crystal & space group & case & functional & cell volume per atom [A^3/atom] & measured \\
\hline
Ag2HgGeTe4 & I-4, tetragonal & - & HSE06 & 32.5 & - \\
TiTa4NbC6 & P3m1 & - & PET-MAD-S 1.6 (machine-learned potential) & 11.0 & - \\
Zr3NiO & Cmcm, orthorhombic & +1% (001) biaxial strain & r2SCAN & 16.2 & - \\
zinc-blende MgSe & F-43m & - & PBEsol & 26.2 & - \\
LiAuSi2 & P-6m2, hexagonal & - & PET-MAD-S 1.6 (machine-learned potential) & 30.7 & - \\
Be2STe & I-42d & - & GAM & 18.9 & - \\
SO2 & P212121, orthorhombic & at 2 gigapascals & rVV10 & 15.1 & SO2 (Aea2) at ambient pressure: volume = 18.45 Å³/atom (143 K, diffraction) \\
IBr3Cl4 & Pm, monoclinic & - & HSE06+D3(BJ) & 33.8 & - \\